At the PBEsol+D3 level, monoclinic Ga2Al2NP3 (#8) (remark: doubtful: it includes the strain energy of another functional's geometry) shows a formation energy of -0.52 eV/atom.
At the DFT (PBEsol) level, CsCl-type CoAl (under biaxial strain of -2% in the (001) plane) shows a density of states within about 0.2 eV of the Fermi level of 0.424 states/eV per atom, a mean Fermi velocity of 2.960 10⁵ m/s, an energy relative to the unstrained cell of 9.064 meV/atom and a mean in-plane stress, positive in tension of -6.019 GPa.
According to DFT (PBEsol), alpha-quartz GeO2 (P3121) has a formation energy of -1.63 eV/atom. Experimentally, it has a formation enthalpy of -550 kJ/mol (298 K, thermochemical tables).
According to DFT (PBEsol), monoclinic PdNiSi2 (#11) (under biaxial strain of -0.5% in the (001) plane) has a density of states within about 0.2 eV of the Fermi level of 0.333 states/eV per atom, an energy relative to the unstrained cell of 0.501 meV/atom and a mean in-plane stress, positive in tension of -1.144 GPa.
According to DFT (PBE), trigonal Cd3SeTe2 (#156) (under uniaxial strain of -0.5% in the [1-100] direction) has a theoretical smallest direct gap of 0.228 eV.
At the EAM (force field) level, Ag3Au5 (I4/mmm) shows an elastic constant C44 of 49.38 GPa.
According to MACE-MPA-0 (machine-learned potential), hexagonal ordered Hg0.5Zn0.5Te (#186) has a volume of 33.3 Å³/atom.
According to PBE+D3(BJ), β-quartz SiO2 (under uniaxial strain of +3% in the [0001] direction) (remark: doubtful) has a hole mass (harmonic mean over directions) of 2.164 m_e.
According to DFT (r2SCAN), orthorhombic Sr3ZrHfTiO9 (#38) (at a pressure of 6 GPa) has a volume of 13.0 Å³/atom.
According to DFT (r2SCAN), hexagonal CaGa2 (#194) (+2% biaxial (0001) strain at constant perpendicular cell length) (remark: without LO-TO splitting) has a highest zone-center phonon of 231 cm-1.
According to AM05, hexagonal ordered Si0.5Ge0.5 (#187) (under biaxial strain of -1.5% in the (10-10) plane) has a lowest optical phonon at the zone centre (negative if imaginary) of 64.64 cm⁻¹.
According to vdW-DF-C09, LaYLu2O6 (R32) has an electron effective mass of 0.51 m_e.
According to DFT (r2SCAN), tetragonal HfZrNbN3 (#107) (under biaxial strain of -1% in the (110) plane) has a volume of 11.3 Å³/atom.
At the DFT (r2SCAN) level, monoclinic NiV2O3F6 (#9) shows a largest spin moment on one atom of 1.750 μB.
According to DFT-LDA, trigonal Ga4B2N3P3 (#156) (at a pressure of 6 GPa) has a volume of 12.0 Å³/atom.
According to vdW-DF-C09, HfF2I2 (Cmmm) (at 1 GPa) has a hole mass (harmonic mean over directions) of 0.645 m_e.
At the DFT (r2SCAN) level, tetragonal Bi2RuVO6 (#123) (remark: doubtful: it includes the strain energy of another functional's geometry) shows a formation energy of -1.31 eV/atom.
According to DFT (PBEsol), orthorhombic Ni2GaAs (#31) (under uniaxial strain of +2% in the [010] direction) has a density of states within about 0.2 eV of the Fermi level of 0.389 states/eV per atom.
At the PET-OMAD-S (machine-learned potential) level, hexagonal Ir11Ni (#187) (at a pressure of 4 GPa) shows a lowest optical phonon at the zone centre (negative if imaginary) of 29.43 cm⁻¹.
At the DFT (PBE) level, trigonal Ti2AlN3 (#164) (at a pressure of 8 GPa) shows a volume of 9.0 Å³/atom.
According to GFN1-xTB (tight binding), hexagonal AlB3N4 (#187) (at a pressure of 8 GPa) has a theoretical band gap of 0.00 eV.
At the MACE-MPA-0 (machine-learned potential) level, a sheet of TaMoO4 (+0.75% biaxial strain in its plane) shows an energy relative to the unstrained cell of 2.108 meV/atom and a mean in-plane stress, positive in tension of 1.714 N/m.
At the PW91 level, rhombohedral Ta3Co8Al (#160) (at a pressure of 5 GPa) (remark: doubtful: the result may have an error that comes from the set-up or the analysis) shows a spin polarisation near the Fermi level of -6.58 % and a largest spin moment on one atom of 0.171 μB.
According to DFT (PBEsol), tetragonal ordered InAs0.5Sb0.5 (#115) (under biaxial strain of +1% in the (001) plane) has a mean in-plane stress, positive in tension of 0.546 GPa.